r2SCAN gives TaNbVN3 [Pm] (+2.4% biaxial strain in the (100) plane) a DOS within ~0.4 eV of EF of 0.106 states/eV per atom, a strain energy per atom of 26.86 meV atom⁻¹ and a half-trace of the in-plane stress tensor (compression negative) of 17.34 GPa. PBE predicts that Ti3O [P312] has a DOS within ~0.4 eV of EF of 0.631 states/eV per atom. PBEsol gives Zr4Hf4C3N5 [Cm] (+3.6% shear deformation between [100] and [010]) a DOS within ~0.4 eV of EF of 0.260 states/eV per atom, a strain energy per atom of 10.34 meV atom⁻¹ and a shearing stress (τ) of 7.749 GPa. PBEsol predicts that ZrHfCN [Pm] (uniaxial [010] strain of +2%, laterally clamped) has a DOS within ~0.4 eV of EF of 0.243 states/eV per atom, a strain energy per atom of 7.081 meV atom⁻¹ and a uniaxial stress (tension positive) of 9.597 GPa. LDA predicts that InPbLi2 [I4/mmm] has a DOS within ~0.4 eV of EF of 0.384 states/eV per atom. optB88-vdW gives Ta2MoC3 [C2/m] a DOS within ~0.4 eV of EF of 0.405 states/eV per atom. PBEsol gives Sb4Al2N3As3 [P3m1] (on the lattice of In4Al2N3As3) a DOS within ~0.4 eV of EF of 0.364 states/eV per atom. PBE predicts that In6GaSb7 [R3m] (+1.6% biaxial strain in the (0001) plane) (remark: doubtful) has a DOS within ~0.4 eV of EF of 0.066 states/eV per atom. WC gives NbO2 [C2/m] a DOS within ~0.4 eV of EF of 0.322 states/eV per atom. PBEsol gives Pt3Al [P4/mbm] a DOS within ~0.4 eV of EF of 0.528 states/eV per atom. LDA predicts that Sn4Ni3Co3S4 [Cm] (biaxially strained by -1.6% in the (001) plane) has a DOS within ~0.4 eV of EF of 0.623 states/eV per atom. As measured, Fe2Ti (P63/mmc) has an ordered moment of 1.4 μB (for Fe, the largest, on the 6h site, at 4 K). rSCAN gives C14 Laves phase Fe2Ti (remark: doubtful) a DOS within ~0.4 eV of EF of 0.701 states/eV per atom, an electron spin polarization in an energy window around EF of -11.34 % and a maximum local spin moment of 2.177 μ_B.